According to HSE06, Sr3WN4 [Pbca] has a calculated min. direct gap of 3.45 eV.

According to HSE06, β-Li3PO4 [Pmn21] has a calculated min. direct gap of 8.13 eV. When Li3PO4 (Pnma) is measured, the optical gap is 8.16 eV (single crystal, 293 K, optical absorption edge at K = 100 cm-1).

At the HSE06 level, Cs2PdCl4 [#139] shows a calculated min. direct gap of 3.39 eV.

At the HSE06 level, LiLaTe2 [#141] shows a calculated min. direct gap of 1.85 eV.